First-principles data

* PbO (plumbous oxide), sheet: HSE06@PBE calculated band gap 3.74 eV
* NaY2FeO6 in R-3: PBE0 calculated band gap 3.54 eV
* ordered MoSSe₀.₂₅Te₀.₇₅ in P3m1, (0001) biaxial strain, ε = +0.5%: rev-vdW-DF2 strain normal to the (0001) plane -0.207 %
* ordered In₂S₁.₅Te₁.₅ in Immm, under an applied pressure of 2 GPa: r2SCAN+rVV10 density of states within about 0.2 eV of the Fermi level 0.413 states/eV per atom
* Re2 S5 Se1 Ta1, sheet, uniaxial strain of -1.2% in the sheet plane, transverse to the shortest primitive vector: r²SCAN (remark: doubtful: the average over energy may be far from the value at the Fermi level itself, and can even change the other way) density of states within about 0.2 eV of the Fermi level 0.374 states/eV per atom
* Co2 Ir1 Ti1 in P4/mmm, (110) biaxial strain, ε = -0.5%: r²SCAN density of states within about 0.2 eV of the Fermi level 0.938 states/eV per atom, mean Fermi velocity 3.265 10⁵ m/s, energy relative to the unstrained cell 1.193 meV/atom, mean in-plane stress, positive in tension -2.715 GPa
* Al2 Fe1 La1 O6 in I4̄2m: PBEsol (remark: not the ground state) density 5.735 g/cm³, mean distance to the nearest neighbour 1.961 Å, lattice constant a 5.209 Å, lattice constant c 7.357 Å, mean distance from the Fe site to its 4 nearest neighbours 2.084 Å
* ordered Mg₀.₅Zn₀.₅O in P3m1, under biaxial strain of +3% in the (0001) plane, other dimensions fixed: GW (G0W0 from PBE) calculated smallest direct gap 3.299 eV [observed: Mg0.5Zn0.5O (alloy, P63mc): band gap = 4.5 eV (film)]
* ordered Cd₀.₅Zn₀.₅S₀.₇₅Te₀.₂₅ in Pmmm: LDA volume 19.4 Å³/atom
* ZrTe5 in Cmcm, +2% uniaxial strain along [100]: PBE+D3(BJ) longest distance from Te to its first shell of neighbours 3.505 Å, mean transverse strain -0.376 %
* Ruddlesden-Popper dibarium stannate, (110) biaxial strain, ε = -1.5%: PBEsol energy relative to the unstrained cell 5.541 meV/atom, mean in-plane stress, positive in tension -3.514 GPa
* Pt6Ge2Si in P-62m, +2% uniaxial strain along [1-100]: LDA density of states within about 0.2 eV of the Fermi level 0.207 states/eV per atom, energy relative to the unstrained cell 1.834 meV/atom, uniaxial stress, positive in tension 1.986 GPa
* Ag (metallic silver): PBE bulk modulus 87 GPa [observed: bulk modulus = 103.6 GPa]
* Al1 As1 P1 Sb1 in R3m: PET-OMat-S (machine-learned potential) formation energy -0.11 eV/atom
* ZrSi₂ (zirconium disilicide) in Fm3̄m: PBE density of states within about 0.2 eV of the Fermi level 0.934 states/eV per atom, mean Fermi velocity 4.609 10⁵ m/s, energy relative to the Cmcm structure 872.7 meV/atom
* beta-indium(II) selenide, under biaxial strain of -4.5% in the (0001) plane, other dimensions fixed: PBE+D3(BJ) hole mass (harmonic mean over directions) 0.365 m_e, energy relative to the unstrained cell 34.52 meV/atom, mean in-plane stress, positive in tension -4.559 GPa [observed: unstrained InSe (γ, R3m): hole mass = 0.17 m_e (along c, photoluminescence)]
* Mo1 N2 Zr1 in R3̄m: r²SCAN (remark: doubtful: it includes the strain energy of another functional's geometry) formation energy -1.11 eV/atom
* O6 Pb1 Sr1 Ti1 Zr1 in Pmm2: PBEsol density 6.603 g/cm³, mean distance to the nearest neighbour 2.055 Å, lattice constant a 5.625 Å, lattice constant b 5.652 Å, lattice constant c 4.191 Å, mean distance from the Pb site to its 12 nearest neighbours 2.908 Å
* B2 Ga4 N3 P3 in P3m1, under an applied pressure of 6 GPa: rev-vdW-DF2 change in volume -6.643 %
* Cd3 S1 Te5 Zn3 in Cm, (001) biaxial strain, ε = -0.5%: PBEsol longest distance from S to its first shell of neighbours 2.547 Å, strain normal to the (001) plane 0.345 %
* H6 In2 Li1 in P321: PBEsol calculated band gap 0.00 eV
* YGaAlN3 in Cm: MACE-MPA-0 (machine-learned potential) lowest optical phonon at the zone centre (negative if imaginary) 123.7 cm⁻¹
* NiF₂ (nickel difluoride) in P4₂/mnm, in the VF₂ lattice: r²SCAN largest spin moment on one atom 1.808 μB [observed: unstrained NiF2 (tetragonal, P42/mnm): ordered moment = 2 μB (for Ni, 23 K)]
* ordered Sn₀.₁₂₅Si₀.₃₇₅Ge₀.₅ in Pmm2, (001) biaxial strain, ε = +1%: PBE0@PBE (remark: doubtful: the step to a band edge, which was taken from another method's bands, may not hold here) calculated smallest direct gap 1.512 eV
* 10H-zinc(II) sulfide in P6₃mc, (0001) biaxial strain, ε = +0.5%: GLLB-SC calculated smallest direct gap 3.705 eV [observed: ZnS (sphalerite, F-43m): band gap = 3.8 eV (p-type)]
* B2 TaRu in Pm3̄m: MACE-MPA-0 (machine-learned potential) formation energy -0.28 eV/atom
* N3 Nb1 V2 in P6̄, (0001) biaxial strain, ε = +2.25%: PBEsol volume 10.2 Å³/atom
* Al1 C1 W1 Zr1 in P3̄m1, P3m1 atomic arrangement with 0% mixed pairs: PBEsol calculated band gap 0.00 eV
* Pb2ZrSnO6 in P4mm: r²SCAN hole mass (harmonic mean over directions) 0.705 m_e
* Ag4 Fe3 Pd3 Pt2 in P2/m: PW91 (remark: not the ground state) density of states within about 0.4 eV of the Fermi level 0.887 states/eV per atom, spin polarisation near the Fermi level -65.36 %, largest spin moment on one atom 3.099 μB
* VPtTe4 in C2/m, -2.25% uniaxial strain along [001]: PBE+D3(BJ) volume 24.4 Å³/atom
* Al1 Fe1 N2 O8 in C2: PBE volume 11.3 Å³/atom